{"compound": "ordered AlSb0.25As0.75", "space_group": "P3m1", "system": "same cell size and shape as Ga4SbAs3", "method": "RPBE+D3", "calculated band gap [eV]": 0.64}
{"compound": "hcp Cu", "space_group": "P63/mmc", "system": "+1.5% biaxial strain in the (10-10) plane", "method": "LAK", "calculated band gap [eV]": 0.00, "measured": "unstrained Cu (Fm-3m): band gap = 0 eV (a metal, no gap)"}
{"compound": "MoNi", "space_group": "R-3m", "system": "same cell size and shape as MoCu", "method": "GGA-PBEsol", "calculated band gap [eV]": 0.00}
{"compound": "ordered Hf0.5Ti0.5O2", "space_group": "I-4m2", "system": "under biaxial strain of +2% in the (001) plane, other dimensions fixed", "method": "rSCAN", "calculated band gap [eV]": 2.53, "measured": "Hf0.5Ti0.5O2 (orthorhombic, Pbcn): optical gap = 3.42 eV (nanostructure, nanocrystalline sputtered film, allowed indirect transition, optical transmission)"}
{"compound": "Bi2FeAlO6", "space_group": "R3", "method": "GGA-PBE", "calculated band gap [eV]": 1.08}
{"compound": "ordered Zn0.5Hg0.5S", "space_group": "P-4m2", "method": "GW (G₀W₀@PBE)", "calculated band gap [eV]": 1.15}
{"compound": "Mo2Cr2CN3", "space_group": "P3m1", "method": "GGA-PBEsol", "remark": "doubtful", "calculated band gap [eV]": 0.00}
{"compound": "ordered In0.5Ga0.5As", "space_group": "Pmn21", "system": "same cell size and shape as InGaP2", "method": "GGA-PBEsol", "calculated band gap [eV]": 0.52, "measured": "unstrained In0.5Ga0.5As (alloy, F-43m): band gap = 0.75 eV"}
{"compound": "ZrSnS4", "space_group": "P-3m1", "method": "HSE06@PBE", "calculated band gap [eV]": 1.90}
{"compound": "InSc3O6", "space_group": "Cm", "method": "RPBE", "calculated band gap [eV]": 3.64}
{"compound": "Zr2Au2In", "space_group": "P4/mbm", "method": "LDA", "calculated band gap [eV]": 0.00}
{"compound": "cubic perovskite CsGeI3", "method": "SCAN", "calculated band gap [eV]": 0.48, "measured": "CsGeI3 (phase not stated): band gap = 1.6 eV (298 K, direct, p-type, approximate)"}